Task: estimate the evGW@r2SCAN result for ZrAg2Ca2Se4S (Cm).
Answer: calculated E_g^dir 1.636 eV

Q: What does rVV10 give for W3MoS6Se2 (P3m1)?
A: The average volume per atom is 19.2 Å^3/atom.

Q: What does DFT (PBEsol) give for Sc4AsSe4 (C2/m)?
A: The minimum optical phonon frequency ω_min at the Γ point (imaginary modes negative) is 90.14 cm^-1.

Q: What does GFN1-xTB (tight binding) give for ordered PbS0.2Te0.8 (R-3m) ((11-20) in-plane biaxial strain of +2.25%)?
A: The average volume per atom is 29.3 Å^3/atom.

Task: estimate the DFT-LDA result for MnFeCo3Pt3 (P4mm).
Answer: density of states within about 0.2 eV of the Fermi energy 1.257 states/eV per atom, spin polarization ratio near the Fermi energy 9.28 % and largest atomic spin magnetic moment 2.775 Bohr magnetons

Task: estimate the PET-MAD-S 1.6 (machine-learned potential) result for the zirconium titanium tantalum nitride Zr4TiTaN6 (Amm2).
Answer: minimum optical phonon frequency ω_min at the Γ point (imaginary modes negative) 134.3 cm^-1

Task: estimate the revTPSS result for Sb2GaP2As (I4mm).
Answer: calculated energy gap 0.00 eV

Q: What does DFT (PBEsol) give for the indium gallium aluminum arsenide InGa3Al3As7 (R3m)?
A: The unit cell dimension a is 4.047 Å, the c lattice constant is 69.55 Å, the theoretical density is 4.692 g/cc and the nearest-neighbor distance averaged over all atoms is 2.462 Å.

Task: estimate the DFT (PBEsol) result for V5NiSi2 (P-4m2).
Answer: E_f -0.49 eV atom⁻¹

Q: What does r2SCAN meta-GGA give for Ag2KPCl6 (R3) ((0001) in-plane biaxial strain of +3%) (remark: doubtful)?
A: The conduction-band effective mass is 1.87 m_e.

Task: estimate the PBEsol+DMFT result for ordered Hf0.25Zr0.25Ti0.5Se0.5Te1.5 (Pm).
Answer: maximum long-time d-shell magnetic moment in the paramagnetic phase 0.130 Bohr magnetons, instantaneous d-shell moment (maximum over sites) 1.515 Bohr magnetons and QP mass enhancement 1.106

Q: What does DFT (PBEsol) give for the ytterbium ruthenium oxide YbRuO3 (Pnma)?
A: The average volume per atom is 11.0 Å^3/atom.

Q: What does SCAN+rVV10 give for the Nb-Mo-Co compound Nb2MoCo (P4/mmm)?
A: The density of states within about 0.2 eV of the Fermi energy is 0.548 states/eV per atom, the average Fermi velocity is 4.267 10⁵ m/s, the spin polarization ratio near the Fermi energy is 47.73 % and the largest atomic spin magnetic moment is 1.585 Bohr magnetons.

Q: What does r2SCAN meta-GGA give for ordered AlAs0.8Sb0.2 (I-4)?
A: The calculated E_g^dir is 2.080 eV.

Task: estimate the DFT (PBEsol) result for LaCo6As2 (P4/mmm).
Answer: theoretical density 8.463 g/cc, nearest-neighbor distance averaged over all atoms 2.430 Å, unit cell dimension a 3.835 Å, c lattice constant 8.569 Å and mean bond length between the La site and its 8 nearest neighbours 3.107 Å

Q: What does DFT (PBEsol) give for the Ag-Ni-Al compound Ag2NiAl4 (R-3m)?
A: The minimum optical phonon frequency ω_min at the Γ point (imaginary modes negative) is 51.83 cm^-1.

Task: estimate the DFT (PBEsol) result for CdHfNbC (P2/m).
Answer: minimum optical phonon frequency ω_min at the Γ point (imaginary modes negative) 62.41 cm^-1

Q: What does mBJ give for MnGeO2 (Cmc2_1) ((010) in-plane biaxial strain of +2%)?
A: The conduction-band effective mass is 0.59 m_e.

When unstrained NiYSb (F-43m) is measured, the volume is 20.96 Å³/atom (diffraction).
Task: estimate the PET-MAD-S 1.6 (machine-learned potential) result for half-Heusler NiYSb ((001) in-plane biaxial strain of +0.8%).
Answer: average volume per atom 21.4 Å^3/atom

Task: estimate the DFT (PBEsol) result for YZrN2 (P4/mmm).
Answer: compression modulus 218 GPa

Q: What does DFT (PBEsol) give for CrPt2 (I4/mmm) (remark: doubtful)?
A: The magnetocrystalline anisotropy per atom (positive favours an easy axis over an easy plane) is -0.475 meV/atom and the MAE per unit volume (positive for easy-axis anisotropy) is -5.446 MJ/m³.

Q: What does MACE-MPA-0 (machine-learned potential) give for Mg2ScBiO6 (R3)?
A: The E_f is -2.41 eV atom⁻¹.

Q: What does r2SCAN meta-GGA give for B5N4Sb (Imm2)?
A: The theoretical density is 4.749 g/cc, the nearest-neighbor distance averaged over all atoms is 1.685 Å, the unit cell dimension a is 2.648 Å, the cell parameter along the b axis is 16.01 Å, the c lattice constant is 3.825 Å and the mean bond length between the Sb site and its 4 nearest neighbours is 2.326 Å.

Task: estimate the DFT-LDA result for Ga2CoIr2FeZr2 (P-4m2).
Answer: density of states within about 0.2 eV of the Fermi energy 0.476 states/eV per atom, spin polarization ratio near the Fermi energy -13.54 % and largest atomic spin magnetic moment 0.738 Bohr magnetons

Q: What does r2SCAN meta-GGA give for the Ir-Pt compound IrPt5 (C2/m) (at 12 gigapascals)?
A: The density of states within about 0.2 eV of the Fermi energy is 1.411 states/eV per atom.

Q: What does HSE06 hybrid DFT give for CoNi2Sn8 (P-1)?
A: The density of states within about 0.4 eV of the Fermi energy is 0.343 states/eV per atom.

Task: estimate the N12 result for the Ru-Co-Mn-Ni compound Ru4Co2MnNi (Amm2) (remark: doubtful).
Answer: calculated energy gap 0.00 eV

Task: estimate the DFT (PBEsol) result for the lanthanum thallium sulfide LaTlS2 (Imma).
Answer: compression modulus 52 GPa

Q: What does r2SCAN meta-GGA give for the Mn-Co-Pt-Pd compound Mn2CoPt2Pd3 (Amm2)?
A: The E_f is -0.39 eV atom⁻¹.

Task: estimate the DFT (PBEsol) result for the calcium potassium iodide CaK2I4 (C2/m).
Answer: E_f -1.70 eV atom⁻¹

Q: What does PET-OMat-S (machine-learned potential) give for the scandium gold tin sulfide ScAuSnS3 (Cmcm)?
A: The average volume per atom is 23.0 Å^3/atom.

Q: What does HSE06 hybrid DFT give for ordered MoReS1.5Te2.5 (P3m1) (at 1 gigapascals)?
A: The calculated energy gap is 0.00 eV.